DFT results

Experimentally, bulk Sb2SeTe2 (alloy, R-3m) has a band gap of 0.24 eV (300 K, infrared transmission). We ran HSE12s on a sheet of Sb2SeTe2 (P21/m) (2 layers) and found that its computed minimum direct band gap is 0.776 eV.
We ran HSE06 on the ordered Mg<sub>0.5</sub>Cd<sub>0.5</sub>Se(010) surface (Cm) (8.5 Å thick film) and found that its computed minimum direct band gap is 2.936 eV.
When the ordered AlP<sub>0.8</sub>Sb<sub>0.2</sub>(010) surface (Cm) (4.0 Å thick film) is calculated with HSE12s, the computed minimum direct band gap is 2.797 eV.
When the ordered Hg<sub>0.5</sub>Zn<sub>0.5</sub>S(010) surface (Pmc2<sub>1</sub>) (6.9 Å thick film) is calculated with PBEsol, the computed minimum direct band gap is 1.321 eV.
We ran HISS on HgSbTeI (Cm) and found that its computed minimum direct band gap is 1.900 eV.
We ran HSE12s on a (110) slab of orthorhombic Rb₂KOCl (Cmcm) (3.9 Å film) and found that its computed minimum direct band gap is 1.780 eV.
When a sheet of HfSTe (P3m1) (3 layers) is calculated with HSE06+D3(BJ), the computed minimum direct band gap is 1.157 eV.
We ran HSE06 on the KIBr<sub>2</sub>(10-10) surface (R-3m) (9.1 Å thick film) and found that its computed minimum direct band gap is 2.809 eV.
We ran sX-LDA on the (010) surface of Sr3As2 (Immm) (8.9 Å film) and found that its computed minimum direct band gap is 0.389 eV.
When a sheet of tin zirconium bromide (SnZrBr<sub>6</sub>) (C2/m) (thickness 1 layer) is calculated with GLLB-SC, the computed minimum direct band gap is 3.211 eV.
When the (010) surface of PbCd3S4 (Cm) (8.4 Å film) is calculated with HISS+SOC, the computed minimum direct band gap is 2.651 eV.
We ran HSE12s on Y<sub>2</sub>GeCl<sub>2</sub> (R-3m) and found that its computed minimum direct band gap is 1.006 eV and its hole conductivity effective mass (directional harmonic mean) is 0.517 mₑ.